Ca3Cd2Cu2As4 in P-3m1 by PBEsol -> computed smallest direct gap 0.257 eV
SrAl$_2$Ge$_2$O$_8$ in No. 147 by WC (remark: doubtful: it includes the strain energy of another functional's geometry) -> formation energy -2.5 eV/atom
TaNbVN$_3$ in No. 174 by PBEsol -> volume 10 Å³/atom
TaN in No. 189, (0001) in-plane biaxial strain of -1.6% by HISS+SOC -> computed band gap 0.0 eV [expt.: unstrained TaN (ε, hexagonal, P-62m): band gap 0 eV (a metal, no gap)]
Ga2Al3N3As2 in Imm2 by SCAN -> computed band gap 0.0 eV
Al$_7$P$_3$As$_3$Sb in No. 160 by r2SCAN -> hole mass (harmonic mean over directions) 0.299 m_e
ZnPdP in No. 216 by HSE12s -> density of states within about 0.2 eV of the Fermi level 0.366 states/eV per atom, mean Fermi velocity 8.592 10⁵ m/s
Co$_4$Si in No. 87 by MACE-MPA-0 (machine-learned potential) -> formation energy -0.2 eV/atom
Hf$_5$Cd in No. 123 by PBEsol -> density of states within about 0.2 eV of the Fermi level 1.155 states/eV per atom, shear modulus (Hill average) 47.13 GPa, Young's modulus (Hill average) 123.0 GPa, elastic constant C11 174.6 GPa, elastic constant C12 48.92 GPa, elastic constant C13 88.67 GPa
Ti in No. 72 by HSE06 -> computed band gap 0.0 eV [expt.: Ti (P63/mmc): band gap 0 eV (a metal, no gap)]
cristobalite-like BPO$_4$, at p = 4 GPa by PBEsol (remark: without LO-TO splitting) -> highest zone-center phonon 1090 cm-1
LaRhAu$_2$ in No. 139 by r2SCAN+SOC -> volume 20 Å³/atom
Rh3Ru in Pm-3m by r2SCAN (remark: without LO-TO splitting) -> highest zone-center phonon 216 cm-1
Hf$_2$NbSb in No. 123 by r2SCAN -> lattice constant a 3.636 Å, lattice constant c 6.242 Å, density 11.50 g/cm³, mean distance to the nearest neighbour 2.999 Å
AlLaRu$_2$Ge$_2$ in No. 99 by r2SCAN -> density 7.196 g/cm³, mean distance to the nearest neighbour 2.579 Å, lattice constant a 4.295 Å, lattice constant c 6.422 Å, mean distance from the Al site to its 10 nearest neighbours 2.911 Å
CsBeBr$_3$ in No. 36 by EV93 -> hole mass (harmonic mean over directions) 1.918 m_e
hexagonal Hf₂TlN in P6₃/mmc, no. 194 by PET-OMat-S (machine-learned potential) -> shear modulus (Hill average) 67.15 GPa, Young's modulus (Hill average) 173.0 GPa, elastic constant C11 227.0 GPa, elastic constant C12 76.87 GPa, elastic constant C13 105.1 GPa, elastic constant C33 198.7 GPa
VCo$_2$Zn in No. 123 by WC -> density of states within about 0.2 eV of the Fermi level 1.227 states/eV per atom, mean Fermi velocity 1.649 10⁵ m/s
Zr$_5$Mo$_2$ in No. 139 by HSE06 -> volume 21 Å³/atom
ordered In$_{0.4}$Al$_{0.6}$P in No. 44 by PET-MAD-S 1.6 (machine-learned potential) -> formation energy -0.6 eV/atom
1T-NbSe$_2$ in No. 164, [11-20]–[0001] shear strain: +3.6% by rVV10 -> lowest optical phonon at the zone centre (negative if imaginary) 139.5 cm⁻¹
zinc blende CuO, +1.2% [110] uniaxial strain by HSE06 -> lowest optical phonon at the zone centre (negative if imaginary) 223.6 cm⁻¹
ordered Cs$_{0.5}$Na$_{0.5}$LiSnS$_2$ in No. 8 by MACE-MPA-0 (machine-learned potential) -> volume 29 Å³/atom
Hf$_4$N in No. 221 by PET-OMat-S (machine-learned potential) -> volume 18 Å³/atom
Fe$_2$Co$_3$Ge in No. 164 by PBEsol (remark: without LO-TO splitting) -> highest zone-center phonon 268 cm-1
SrMgAg$_2$In$_2$ in No. 164, [1-100]–[0001] shear strain: +4.5% by PBEsol (remark: without LO-TO splitting) -> highest zone-center phonon 199 cm-1
ordered AlP$_{0.25}$As$_{0.75}$ in No. 6 by optPBE-vdW -> computed smallest direct gap 1.760 eV
Ga6NP4As in R3 by r2SCAN -> density 4.641 g/cm³, mean distance to the nearest neighbour 2.199 Å, lattice constant a 6.497 Å, lattice constant c 18.54 Å, mean distance from Ga to its nearest neighbour 2.123 Å
La$_3$RhAl$_3$Ge$_2$ in No. 189 by PBEsol -> formation energy -0.8 eV/atom
Y$_2$InSi in No. 38 by PET-OMAD-S (machine-learned potential) -> shear modulus (Hill average) 42.72 GPa, Young's modulus (Hill average) 106.8 GPa, Poisson's ratio (Hill average) 0.251, longitudinal speed of sound in a polycrystal 4.826 km/s, transverse speed of sound in a polycrystal 2.785 km/s, elastic Debye temperature 318.4 K
TaNb$_3$C$_3$ in No. 160 by PBEsol -> elastic constant C44 109.3 GPa, Poisson's ratio (Hill average) 0.280, longitudinal speed of sound in a polycrystal 6.973 km/s, transverse speed of sound in a polycrystal 3.857 km/s, elastic Debye temperature 555.8 K
ScMg$_2$ in No. 63 by PBEsol -> volume 22 Å³/atom